DFT results

- ordered Cd0.8Mg0.2S (I-4m2, No. 119): DD-RSH-CAM calculated lowest direct bandgap 3.033 eV
- scandium orthovanadate (I4_1/a, No. 88), lattice fixed to that of LuVO4: N12-SX calculated lowest direct bandgap 3.962 eV [experiment: unstrained ScVO4 (I41/amd): optical gap = 3.49 eV (77 K, lowest band of the luminescence excitation spectrum)]
- half-Heusler TaIrGe: DD-RSH-CAM calculated lowest direct bandgap 2.111 eV
- CsAuPbTe2 (Cmme, No. 67): sX-LDA calculated lowest direct bandgap 0.990 eV